With r2SCAN, we obtain for Al8SbAs7 (space group F-43m) a mean sound velocity (Debye average) of 3.71 km s⁻¹, a max. P-wave velocity VP over all directions of 6.21 km s⁻¹, a slowest speed of sound in any crystal direction of 2.79 km s⁻¹, a longitudinal acoustic impedance of the polycrystalline aggregate of 22.1 MRayl and a Cahill's glass limit of the phonon thermal conductivity at 300 K of 0.77 W/mK.
Calculations on the (110) facet of tetragonal Ga₂GeTe (space group I4̄2d, tetragonal) with r2SCAN+rVV10 yield a specific surface energy of 0.72 J/m^2.
Calculations on orthorhombic LaCrSe₃ (space group Pnma, orthorhombic) with r2SCAN yield a maximum local magnetic moment of 2.94 μ_B, a magnetization of 0.00 T and an E(lowest non-FM order) − E(FM) of -2 meV per magnetic atom.
Experimentally, InNbO4 (P2/c) has a highest zone-centre phonon of 817 cm⁻¹ (powder, Raman spectroscopy). Calculations on wolframite-type indium niobate with HSE06 (remark: without LO-TO splitting) yield a highest-frequency Γ mode without LO–TO splitting of 824 cm-1.
With r2SCAN, we obtain for the (101̄0) facet of hexagonal ThFe₄Co (space group P6̄m2, hexagonal) a specific surface energy of 1.90 J/m^2.
Calculations on orthorhombic Cd₂AsI (space group Pna2₁, orthorhombic) (temperature: 300) with Boltzmann equation in PBEsol yield an isotropic average of κph at T = 300 K from the Peierls-Boltzmann equation at the PBEsol level of 0.50 W/mK, a lattice thermal conductivity along the least conductive direction at 300 K (BTE, PBEsol) of 0.43 W/mK, a ratio of highest to lowest directional lattice thermal conductivity at 300 K from the Boltzmann transport equation with PBEsol of 1.24, an average phonon linewidth-to-frequency ratio at 300 K from the Boltzmann transport equation with PBEsol of 7.90 % and a coherence fraction κC/κL at 300 K (PBEsol, BTE) of 26.39 %.
With r2SCAN, we obtain for rhombohedral CsPt₂S₃ (space group R3̄m, rhombohedral) an E_form of -0.84 eV/atom.
With r2SCAN+U with the gap of HSE06, with independent particles, we obtain for MgV13O18 (space group P1) a thin-film extinction coefficient (k) at λ = 193 nm of 0.50 and a film RI at 193 nm of 2.27.